Calculated properties

Within rVV10, WCr<sub>3</sub>O<sub>12</sub> (tungsten chromium oxide) (Pmm2) (on the lattice of WRe3O12) is found to have a mean distance to the nearest neighbour of 1.776 Å and a mean distance from the Cr site to its 5 nearest neighbours of 1.863 Å.
Ge<sub>2</sub>NbZrO<sub>6</sub> (P4/mmm) was studied in SevenNet-0 (machine-learned potential), where its volume equals 13.9 Å³ per atom.
Within WC, WMoO6 (P21/m) (+2% biaxial strain in the (001) plane) is found to have a hole mass (harmonic mean over directions) of 1.781 m_e.
ZnSnO<sub>3</sub> (zinc tin oxide) (R32) was studied in PBEsol, where its mean electron effective mass equals 0.18 electron masses.
Al2PAs (P3m1) (+1.5% biaxial strain in the (0001) plane, other dimensions held) was studied in MS2, where its calculated band gap equals 1.81 eV.
ordered Ge<sub>1.5</sub>Si<sub>1.5</sub>N<sub>4</sub> (Pm) (+1.5% uniaxial strain along [100]) was studied in PBE, where its lattice constant a equals 7.984 Å, its lattice constant b equals 3.009 Å, its lattice constant c equals 7.886 Å, its density equals 4.202 g/cm³, its mean distance to the nearest neighbour equals 1.774 Å and its shortest distance from Si to its first shell of neighbours equals 1.735 Å.
ZrSiTe (P4/nmm) (+0.5% biaxial strain in the (100) plane) was studied in PBE+D3(BJ), where its lattice constant c equals 8.961 Å, its density equals 6.617 g/cm³, its mean distance to the nearest neighbour equals 2.777 Å, its shortest distance from Zr to its first shell of neighbours equals 2.800 Å, its longest distance from Zr to its first shell of neighbours equals 2.901 Å and its strain normal to the (100) plane equals -0.288 %. When unstrained ZrSiTe (PbFCl type, P4/nmm) is measured, a = 3.69, c = 9.56 Å (X-ray diffraction). When unstrained ZrSiTe (tetragonal, P4/nmm) is measured, the density is 6.309 g/cm³ (X-ray density from lattice parameters).
Within vdW-DF-C09, GeSi<sub>2</sub>C<sub>3</sub> (P3m1) (remark: doubtful: it includes the strain energy of another functional's geometry) is found to have a formation energy of -0.01 eV per atom.
Al4AsSb3 (I-42m) was studied in SCAN, where its lowest optical phonon at the zone centre (negative if imaginary) equals 75.41 cm⁻¹.
β-Si3N4 (P63/m) (+2% uniaxial strain along [0001], other dimensions held) was studied in GFN1-xTB (tight binding), where its energy relative to the unstrained cell equals 5.171 meV/atom and its uniaxial stress, positive in tension equals 7.165 GPa.
cubic Ca<sub>2</sub>Si was studied in HSE06, where its calculated band gap equals 1.03 eV. Measurements on Ca2Si (Pnma) find a band gap of 0.9 eV (298 K).
Within MACE-MPA-0 (machine-learned potential), ZrTi7N8 (P2/m) (+1.2% uniaxial strain along [001]) is found to have an energy relative to the unstrained cell of 1.406 meV/atom and a uniaxial stress, positive in tension of 3.783 GPa.
Within r2SCAN, SnCs<sub>4</sub>TeS<sub>3</sub> (Cc) (remark: doubtful: it includes the strain energy of another functional's geometry) is found to have a formation energy of -1.13 eV per atom.
Within r2SCAN+rVV10, WVN<sub>2</sub>Se<sub>2</sub> (P4/mmm) (+1.5% biaxial strain in the (001) plane) is found to have a net magnetic moment of 0.29 μB per atom.
rutile VO<sub>2</sub> (P4<sub>2</sub>/mnm) was studied in WC, where its net magnetic moment equals 0.33 μB per atom.
Within PBE, GeTaCSn (Pmm2) is found to have a density of states within about 0.2 eV of the Fermi level of 0.565 states/eV per atom and a mean Fermi velocity of 4.637 10⁵ m/s.
Within PBE, InGaAlSb3 (Cm) is found to have a mean distance from the Sb site to its 4 nearest neighbours of 2.756 Å.
Pb3Ti2SnO9 (P4mm) (-2.4% biaxial strain in the (001) plane) was studied in r2SCAN, where its volume equals 13.5 Å³ per atom.
Within vdW-DF-cx, ordered InP<sub>0.4</sub>As<sub>0.6</sub> (C2) is found to have a calculated band gap of 0.00 eV. Experiment gives InP0.4As0.6 (alloy, F-43m) a band gap of 0.79 eV (film, 77 K, photoluminescence).
Within PBE, CdZnO2 (R3m) (+2% biaxial strain in the (0001) plane) is found to have a lattice constant a of 3.496 Å, a lattice constant c of 16.94 Å, a density of 5.827 g/cm³, a mean distance to the nearest neighbour of 2.060 Å, a shortest distance from Cd to its first shell of neighbours of 2.200 Å and a longest distance from Cd to its first shell of neighbours of 2.237 Å.
Within PET-OMat-S (machine-learned potential), H<sub>4</sub>NF Ih (-0.5% biaxial strain in the (0001) plane) is found to have a volume of 10.2 Å³ per atom. Measurements on unstrained H4NF (P63mc) find a volume of 10.17 Å³/atom (diffraction).
Within PBE, TiNb2N3 (C2/m) (Immm order) is found to have a volume of 10.4 Å³ per atom.
Pb<sub>2</sub>ScTaO<sub>6</sub> (lead scandium tantalum oxide) (Amm2) was studied in SevenNet-l3i5+D3(BJ) (machine-learned potential), where its bulk modulus equals 114 GPa.
Within PBEsol, CdHg<sub>2</sub>Zn<sub>3</sub>O<sub>6</sub> (cadmium mercury zinc oxide) (Cm) is found to have a mean distance from the O site to its 4 nearest neighbours of 2.113 Å.
PbSiN2 (P3m1) was studied in optB88-vdW, where its calculated band gap equals 0.74 eV.
KNbO3 (P4mm) (+0.75% biaxial strain in the (001) plane) was studied in LDA, where its lattice constant a equals 3.977 Å, its lattice constant c equals 3.970 Å, its density equals 4.761 g/cm³, its mean distance to the nearest neighbour equals 2.107 Å, its shortest distance from Nb to its first shell of neighbours equals 1.893 Å and its longest distance from Nb to its first shell of neighbours equals 2.077 Å. Experiment gives unstrained KNbO3 (Amm2) a density of 4.59 g/cm³ (298 K). Experiment gives unstrained KNbO3 (tetragonal perovskite, P4mm) a = 3.997 Å.
ZnSnO<sub>2</sub> (zinc tin oxide) (Pmm2) (at 2 GPa) was studied in PBE+D3(BJ), where its lattice constant a equals 5.490 Å, its lattice constant b equals 5.510 Å, its lattice constant c equals 8.095 Å, its density equals 5.861 g/cm³, its mean distance to the nearest neighbour equals 2.066 Å and its shortest distance from Sn to its first shell of neighbours equals 2.219 Å.
B2 ScMg (Pm-3m) (+0.8% uniaxial strain along [110]) was studied in r2SCAN, where its density equals 2.461 g/cm³, its mean distance to the nearest neighbour equals 3.114 Å, its shortest distance from Sc to its first shell of neighbours equals 3.114 Å, its longest distance from Sc to its first shell of neighbours equals 3.125 Å and its mean transverse strain equals -0.198 %.
Ga2SbF (R-3m) was studied in PBEsol, where its density of states within about 0.2 eV of the Fermi level equals 0.201 states/eV per atom and its mean Fermi velocity equals 8.690 10⁵ m/s.
Within PBEsol, KPdS6I (P312) is found to have a density of states within about 0.2 eV of the Fermi level of 0.628 states/eV per atom.
c-ZrO<sub>2</sub> was studied in PBEsol, where its density equals 6.341 g/cm³, its mean distance to the nearest neighbour equals 2.188 Å, its lattice constant a equals 5.054 Å and its mean distance from the Zr site to its 8 nearest neighbours equals 2.188 Å. In the lab, it shows a density of 5.89 g/cm³ (cubic, single crystal) and a = 5.07 Å (fluorite).
Al7P6As (R3m) was studied in LDA, where its formation energy equals -0.58 eV per atom.